DFT results

At the GFN1-xTB (tight binding) level, WZ InP shows an atomic volume of 26.7 Å3/atom. Experiment gives InP (F-43m) a volume of 25.03 Å³/atom (diffraction).